Calculated properties

According to HSE06@PBE, NaCl-type SrSe has a calculated band-gap energy of 3.1 eV. Measurements on SrSe (Fm-3m) find an optical gap of 3.73 eV (NaCl type, 300 K, absorption edge).

At the PBEsol level, Cs2LiInCl6 (R-3m) shows a calculated band-gap energy of 3.3 eV.

According to PBE, InGa2Al3P6 (P31m) has a calculated band-gap energy of 1.6 eV.

According to HSE06, vacancy-ordered double perovskite Cs2PtCl6 has a calculated band-gap energy of 3.4 eV. Measurements on it find an optical gap of 2.16 eV (powder).

At the HSE06@PBE level, the (100) facet of ordered Ge0.5Si0.5O2 (Pmn2_1) (slab thickness = 4.2 Å) shows a calculated band-gap energy of 2.1 eV.

According to LDA, ordered Si0.75Ge0.25 (P-4m2) has a calculated band-gap energy of 0.2 eV.

According to RPBE, the (110) facet of zircon (ZrSiO4) (slab thickness = 4.7 Å) has a calculated band-gap energy of 3.8 eV. In experiments on bulk ZrSiO4 (I41/amd), the band gap is 7.1 eV (estimate from synchrotron-excited luminescence spectra).

According to PBEsol, the (001) facet of body-centered cubic K (slab thickness = 7.8 Å) has a calculated band-gap energy of 0.0 eV. As measured, bulk K (Im-3m) has a band gap of 0 eV (a metal, no gap).

According to PBEsol, the (11-20) facet of CaHfO2F2 (R3m) (slab thickness = 3.7 Å) has a calculated band-gap energy of 4.3 eV.

According to PBEsol, the (110) facet of WMoGe2Si2 (P4mm) (slab thickness = 7.0 Å) has a calculated band-gap energy of 0.0 eV.

At the PBEsol level, HfZrTi2Si4Ge4 (P2) shows a calculated band-gap energy of 0.0 eV.

According to HSE06@PBE, WTeS (C2/m) has a calculated band-gap energy of 1.1 eV.